PBEsol+D3(BJ) run on Ga4NAs3 [Amm2] finished: electronic DOS in a window of about ±0.2 eV centered on the Fermi energy = 0.143 states/eV per atom
DFT (r2SCAN) run on AlRhF6 [R-3], under uniaxial strain of +1.5% in the [1-100] direction finished: mean atomic volume = 11.2 A^3/atom
mTASK run on RbNbO3 [R3m], in the KNbO3 lattice finished: calculated smallest valence-to-conduction band gap at the same k-point = 4.067 eV
SOGGA11 run on BaRhZn2 [R3m] finished: electronic DOS in a window of about ±0.2 eV centered on the Fermi energy = 0.514 states/eV per atom, average v_F = 4.434 10⁵ m/s
MACE-MPA-0 (machine-learned potential) run on Ti2AlN [P63/mmc], -2% uniaxial strain along [1-100] (remark: without LO-TO splitting) finished: highest phonon wavenumber at q = 0 (without LO–TO splitting) = 524 cm⁻¹
hybrid DFT (HSE06) run on BSe [P-3m1] (remark: doubtful: it includes the strain energy of another functional's geometry) finished: E_f = -0.22 eV per atom
DFT-LDA run on Au3Cu [Pm-3m], +1% biaxial strain in the (110) plane (remark: doubtful: the k-mesh, or the interpolation on it, may be too coarse) finished: electronic DOS in a window of about ±0.2 eV centered on the Fermi energy = 0.302 states/eV per atom, average v_F = 8.300 10⁵ m/s
hybrid DFT (HSE06) run on Sc3InN4 [Pmmm], biaxially strained by -1.2% in the (010) plane finished: calculated energy band gap = 1.82 eV
hybrid DFT (HSE06) run on MgZn3S2Te2 [C2] finished: distance from tellurium to the closest atom in its first coordination shell = 2.636 Å, maximum first-shell bond length around tellurium = 2.764 Å
optPBE-vdW run on KHSe [R3m] finished: electron effective mass = 0.34 mₑ
Vashishta (force field) run on coesite (SiO2), biaxially strained by -1% in the (010) plane finished: mean atomic volume = 11.6 A^3/atom [lab value: unstrained SiO2 (C2/c): volume = 11.38 Å³/atom (diffraction)]
DFT (r2SCAN) run on CuZrSn [P63mc] finished: electrical resistivity at 300 K = 46.4 μΩ·cm